## half-Heusler HfCoSb (space group F-43m)
AM05 results
shear modulus of a randomly oriented polycrystal: 91.4 GPa
polycrystalline elastic modulus E: 230 GPa
orientation-averaged Poisson's ratio: 0.256
elastic constant C11: 304 GPa
elastic constant C12: 83.2 GPa
elastic constant C13: 83.2 GPa
experiment: Young's modulus = 192 GPa (sound velocities)

## manganese niobium oxide Mn4Nb2O9 (space group P-3c1)
HSE06 results
lattice parameter along the a axis: 5.308 angstrom
unit cell dimension c: 14.313 angstrom
experiment: a = 5.177, c = 14.168 Å (diffraction)

## Mn3Sn (space group P63/mmc)
revPBE+D3 results
remark: in its own antiferromagnetic order
net magnetization: 0.00 μB/atom

## terbium orthoferrite (space group Pnma)
LDA results
heat of formation: -2.74 eV per atom
experiment: formation enthalpy = -1384 kJ/mol (compiled experimental thermochemistry)

## gadolinium hexaboride (space group Pm-3m)
r²SCAN results
shear modulus of a randomly oriented polycrystal: 102 GPa
polycrystalline elastic modulus E: 257 GPa
elastic constant C11: 487 GPa
elastic constant C12: 23.1 GPa
elastic constant C13: 23.1 GPa
elastic constant C33: 487 GPa
experiment: Young's modulus = 209 GPa (polycrystal, 96.7% dense), C11 = 467 GPa (single crystal, 200 K, ultrasonic), C12 = 51 GPa (single crystal, 200 K, ultrasonic)

## rhombohedral bismuth selenide (space group R-3m)
r2SCAN+rVV10 results
calculated smallest direct band-gap energy E_g,dir: 0.62 eV
experiment: band gap = 0.27 eV (tetradymite, 298 K)

## beryllium carbide (space group Fm-3m)
r2SCAN-L results
atomic volume: 6.7 Å3/atom
experiment: volume = 6.77 Å³/atom (diffraction)

## double perovskite InNbO6Sr2 (space group P2_1/c)
r2SCANh results
atomic volume: 13.3 Å3/atom
experiment: volume = 13.35 Å³/atom (diffraction)

## scheelite YLF
LDA results
atomic volume: 11.3 Å3/atom
experiment: volume = 11.93 Å³/atom (diffraction)

## rock-salt sodium bromide (space group Fm-3m)
PBE0 results
low-frequency dielectric constant: 6.7
experiment: static permittivity = 5.99 (at 2 MHz)

## wolframite nickel tungstate
r2SCAN+rVV10 results
remark: the highest polar mode's
TO phonon wavenumber at the Brillouin zone centre: 852 1/cm

## B20 iron monosilicide
revPBE results
longitudinal wave velocity v_l: 7.94 km s⁻¹
v_T: 4.70 km s⁻¹
Debye temperature θ_D: 694 K
experiment: Debye temperature = 680 K (single crystal, from elastic constants, from measured low-temperature elastic constants)

## Mo (space group Im-3m)
SCAN results
longitudinal wave velocity v_l: 6.62 km s⁻¹
v_T: 3.54 km s⁻¹
Debye temperature θ_D: 470 K
experiment: longitudinal speed of sound = 6485 m/s (bcc, polycrystal), transverse speed of sound = 3.49 km/s, Debye temperature = 460 K (calorimetric, low-temperature specific heat)

## α-tellurium dioxide (space group P4_12_12)
revPBE results
low-frequency dielectric constant: 23.6
experiment: static permittivity = 23.4 (single crystal, 298 K)

## OsO4 (space group C2/c)
revPBE results
remark: it relaxed far from the starting structure
lattice parameter along the a axis: 9.785 angstrom
b lattice parameter: 6.559 angstrom
unit cell dimension c: 14.432 angstrom
unit-cell angle β: 128.85 degrees

## lithium metagermanate (space group Cmc2_1)
RPBE results
atomic volume: 11.5 Å3/atom
experiment: volume = 10.66 Å³/atom (diffraction)

## silver indium telluride (space group I-42d)
r2SCAN, corrected for spin-orbit coupling results
heat of formation: -0.37 eV per atom
experiment: formation enthalpy = -123 kJ/mol

## B2 nitinol (space group Pm-3m)
LAK results
heat of formation: -0.31 eV per atom
experiment: formation enthalpy = -62.19 kJ/mol (solution calorimetry in liquid Al)

## rock-salt cerium monosulfide
optB86b-vdW results
m_spin(Ce): 0.00 μ_B
experiment: ordered moment = 0.57 μB (for Ce)

## huebnerite manganese tungstate
PBE0 results
atomic volume: 11.6 Å3/atom
experiment: volume = 11.50 Å³/atom (diffraction)

## cobalt triantimonide skutterudite
revPBE+D3 results
calculated E_gap: 0.32 eV
experiment: band gap = 0.04 eV (from Shubnikov-de Haas data, p-type)

## Heusler NbNi2Sn
r2SCAN+D4 results
heat of formation: -0.21 eV per atom

## tetragonal barium carbide (space group I4/mmm)
PBE0 results
calculated smallest direct band-gap energy E_g,dir: 4.20 eV

## rock-salt europium sulfide
HSE06+D3 results
remark: without LO-TO splitting
highest-frequency Γ mode without LO–TO splitting: 190 1/cm
experiment: zone-centre TO phonon = 178.4 cm⁻¹ (cubic, IR measurement)

## wolframite-type magnesium molybdate
r2SCAN+D4 results
low-frequency dielectric constant: 14.3
experiment: MgMoO4 (C2/m): static permittivity = 7.07 (ceramic, at microwave frequency)

## rock-salt indium monotelluride
revTPSS results
remark: the same as its TO mode, since it is a metal in this method
long-wavelength LO phonon frequency ω_LO: 88.1 1/cm

## CeP2S7Tl2 (space group P2_1/c)
r2SCAN0 results
calculated smallest direct band-gap energy E_g,dir: 4.20 eV

## ThS (space group Fm-3m)
r²SCAN results
heat of formation: -2.04 eV per atom
experiment: formation enthalpy = -94.5 kcal/mol (single crystal, 298 K)

## B20 FeGe (space group P213)
r2SCAN+rVV10 results
atomic volume: 12.7 Å3/atom
experiment: volume = 12.89 Å³/atom (diffraction)

## half-Heusler BiErPd
HSEsol results
remark: 4f levels left out
calculated E_gap: 0.26 eV

## copper iron selenide (space group P-42m), based on the r2SCAN crystal structure
r2SCAN0 results
calculated smallest direct band-gap energy E_g,dir: 2.50 eV

## intermetallic Pd2Ga (space group Pnma)
BEEF-vdW, with its ensemble's spread results
heat of formation: -0.60 eV per atom
experiment: formation enthalpy = -193 kJ/mol (give or take 0.021, by high-temperature direct synthesis calorimetry)